Compound & Space group & Case & Method & Remark & Result & lab value \\
\hline
Pd₂Au₂In₃Sn & Amm2, no. 38 & -1.2% strain applied along the [001] axis & DFT-PBEsol & - & atomic volume 19 A^3/atom & - \\
calcite (CaCO₃) & - & - & DFT-PBE & without LO-TO splitting & maximum zone-center phonon frequency (no LO-TO splitting) 1399 cm^-1 & CaCO3 (calcite, R-3c): highest zone-centre phonon = 1440 cm⁻¹ (powder, film, micro-Raman) \\